{"formula": "In2O3", "sg": "C2/m", "case": "-2% biaxial strain in the (100) plane", "xc": "DFT-PBEsol", "electron band mass [m₀]": 0.15, "observed": "unstrained In2O3 (cubic, Ia-3): electron mass 0.3 m_e"}
{"formula": "Ge3Sn", "sg": "P63mc", "xc": "PET-OMat-S (machine-learned potential)", "ΔE_f [eV/atom]": 0.05}
{"formula": "Ti2HfCN2", "sg": "Imm2", "case": "ε_[100] = +1%, uniaxial", "xc": "DFT-PBEsol", "atomic volume [Å^3/atom]": 10.3}
{"formula": "AgLi", "sg": "Pm-3m", "case": "on the lattice of AgMg", "xc": "DFT-PBE", "density of states within about 0.2 eV of the Fermi energy [states/eV per atom]": 0.301, "G_VRH [GPa]": 7.87, "E_VRH [GPa]": 20.94, "c11 [GPa]": 22.15, "c12 [GPa]": 19.89, "c44 [GPa]": 21.12}
{"formula": "titanium diselenide", "case": "2D sheet, using the SnSe2 cell parameters", "xc": "DFT-PBEsol", "ionisation energy [eV]": 5.66}
{"formula": "hexagonal-diamond germanium", "sg": "P63/mmc", "case": "ε_[11-20] = -0.5%, uniaxial", "xc": "revPBE", "softest optical mode frequency at q = 0 (negative if unstable) [cm-1]": 50.58}
{"formula": "MoSSe", "sg": "P-6m2", "case": "(0001) plane strained biaxially by +0.8%", "xc": "GLLB-SC", "computed minimum direct band gap [eV]": 0.954}
{"formula": "WMoS4", "case": "sheet", "xc": "r2SCAN+rVV10", "softest optical mode frequency at q = 0 (negative if unstable) [cm-1]": 147.1}
{"formula": "CdMn2ZnTe4", "sg": "R3m", "xc": "SevenNet-l3i5 (machine-learned potential)", "ΔE_f [eV/atom]": -0.29}
{"formula": "Mg3F2Br4", "sg": "I4/mmm", "case": "(001) plane strained biaxially by +2.4%", "xc": "PET-MAD-S 1.6 (machine-learned potential)", "atomic volume [Å^3/atom]": 26.5}
{"formula": "4H-silicon carbide", "sg": "P63mc", "case": "ε_biax = +2% in the (0001) plane, all other strains zero", "xc": "DFT-PBE", "remark": "without LO-TO splitting", "top zone-centre optical mode [cm-1]": 871, "observed": "unstrained SiC (3-layer polytype, F-43m): highest zone-centre phonon 795 cm⁻¹ (Raman)"}
{"formula": "Nb3Si4C5Ge2", "sg": "Cm", "xc": "MACE-MPA-0 (machine-learned potential)", "softest optical mode frequency at q = 0 (negative if unstable) [cm-1]": 78.53}
{"formula": "W4VN5", "sg": "I4/m", "xc": "DFT-PBEsol", "crystal density [g/cm3]": 14.34, "mean distance to the closest neighbouring atom [angstrom]": 2.102, "lattice parameter a [angstrom]": 6.854, "unit-cell parameter c [angstrom]": 4.222, "mean W-site bond distance (CN = 6) [angstrom]": 2.185}
{"formula": "silver indium selenide", "sg": "R3m", "xc": "DFT (r2SCAN)", "remark": "doubtful", "mean magnitude of the group velocity on the Fermi surface [10⁵ m/s]": 3.116}
{"formula": "Sc4N3F3", "sg": "C2", "xc": "PET-MAD-S 1.6 (machine-learned potential)", "softest optical mode frequency at q = 0 (negative if unstable) [cm-1]": 140.1}
{"formula": "Fe2PtNi9", "sg": "P4/mmm", "case": "ε_[100] = +1%, uniaxial", "xc": "EAM (force field)", "strain energy [meV atom⁻¹]": 0.375, "stress along the uniaxial loading direction (positive for tension) [GPa]": 1.101}
{"formula": "Eu3GaO", "sg": "Pm-3m", "xc": "DFT-PBE", "G_VRH [GPa]": 26.82, "E_VRH [GPa]": 68.29, "c11 [GPa]": 82.83, "c12 [GPa]": 33.79, "c44 [GPa]": 28.48, "max. atomic spin moment m_s [μB]": 6.593}
{"formula": "Rb2TaCl6", "sg": "Fm-3m", "xc": "DFT (r2SCAN)", "polycrystalline Poisson's ratio ν (Hill average)": 0.275, "longitudinal sound velocity v_l (polycrystalline) [km s⁻¹]": 2.621, "transverse acoustic velocity v_T in polycrystalline form [km s⁻¹]": 1.461, "Debye temperature (elastic) [K]": 158.9}
{"formula": "nisbite (nickel diantimonide)", "case": "ε_biax = +1.6% in the (010) plane, all other strains zero", "xc": "DFT (r2SCAN)", "softest optical mode frequency at q = 0 (negative if unstable) [cm-1]": 84.69}
{"formula": "Sn2Si2CGe3", "sg": "Amm2", "case": "ε_[010] = +1%, uniaxial", "xc": "DFT-PBEsol", "atomic volume [Å^3/atom]": 21.3}
{"formula": "Ba2ZrTiO6", "sg": "Pmm2", "case": "at 6 GPa", "xc": "DFT-PBEsol", "computed minimum direct band gap [eV]": 2.682}
{"formula": "Ga2AlN2P", "sg": "P3m1", "case": "ε_biax = +1.5% in the (0001) plane, all other strains zero", "xc": "DFT-PBE", "density of states within about 0.4 eV of the Fermi energy [states/eV per atom]": 0.062, "strain energy [meV atom⁻¹]": 5.631, "average in-plane stress (tensile positive) [GPa]": 4.141}
{"formula": "alpha-SnS", "sg": "Pnma", "xc": "rev-vdW-DF2", "atomic volume [Å^3/atom]": 24.7, "observed": "volume 24.31 Å³/atom (diffraction)"}
{"formula": "Mg2PBr", "sg": "P3m1", "xc": "DFT (LDA)", "electron band mass [m₀]": 0.19}
{"formula": "AlB7N8", "sg": "Cm", "xc": "r2SCAN+D3(BJ)", "lattice parameter a [angstrom]": 14.33, "b-axis lattice constant [angstrom]": 2.557, "unit-cell parameter c [angstrom]": 8.827, "crystal density [g/cm3]": 2.332, "mean distance to the closest neighbouring atom [angstrom]": 1.457, "β (conventional cell) [deg]": 109.0}
{"formula": "GaInAsSb", "sg": "P3m1", "xc": "DFT-PBEsol", "crystal density [g/cm3]": 5.571, "mean distance to the closest neighbouring atom [angstrom]": 2.553, "lattice parameter a [angstrom]": 4.302, "unit-cell parameter c [angstrom]": 7.091, "mean In-site bond distance (CN = 4) [angstrom]": 2.686}
{"formula": "AgCuAu2Sn2", "sg": "Immm", "case": "(010) plane strained biaxially by +1%", "xc": "DFT-PBE", "d_max from Sn to its first coordination shell [angstrom]": 3.117, "out-of-plane strain ε_⊥ for the (010) orientation [%]": -1.354}
{"formula": "PbZn2I6", "sg": "R3m", "xc": "MACE-MPA-0+D3(BJ) (machine-learned potential)", "ΔE_f [eV/atom]": -0.83}
{"formula": "SrLaCuO4", "sg": "Cmmm", "case": "(001) plane strained biaxially by -1.6%", "xc": "DFT (r2SCAN)", "d_max from La to its first coordination shell [angstrom]": 2.756, "out-of-plane strain ε_⊥ for the (001) orientation [%]": 1.516}
{"formula": "orthorhombic tridymite (silica)", "sg": "C2221", "xc": "MS2", "remark": "doubtful", "m_h* (harmonic average over directions) [m₀]": 2.428}
{"formula": "CdHgZn3Te5", "sg": "Cm", "case": "ε_[001] = +1%, uniaxial", "xc": "PBE+D4", "atomic volume [Å^3/atom]": 31.1}
{"formula": "Ga7AlSb2As6", "sg": "R3", "xc": "DFT-PBEsol", "crystal density [g/cm3]": 5.681, "mean distance to the closest neighbouring atom [angstrom]": 2.472, "lattice parameter a [angstrom]": 10.02, "unit-cell parameter c [angstrom]": 12.18, "mean Sb-site bond distance (CN = 4) [angstrom]": 2.671}